Calculated properties

Within DFT-PBEsol, LaAuS2 (Pc) is found to have a harmonic mean of the directional hole effective masses of 0.851 mₑ.

Na2TiWN4 (I-4) was studied in PBEsol0+SOC, where its elastic modulus C33 equals 99.89 GPa, its elastic modulus C44 equals 49.75 GPa, its isotropic Poisson ratio (VRH) equals 0.280, its polycrystalline longitudinal sound velocity equals 5.183 km s⁻¹, its shear sound speed (polycrystalline) equals 2.867 km s⁻¹ and its Debye temperature from elastic constants equals 390.6 K.

Within TM, cubic BaTiO3 is found to have a cell volume per atom of 12.8 Å³/atom. Measurements on BaTiO3 (Pm-3m) find a volume of 12.89 Å³/atom (diffraction).

Within DFT-r2SCAN, Pt3Ni3Ge4 (Cm) (pressurized to 2.5 GPa) is found to have an average DOS within approximately ±0.2 eV of the Fermi level of 0.412 states/eV per atom.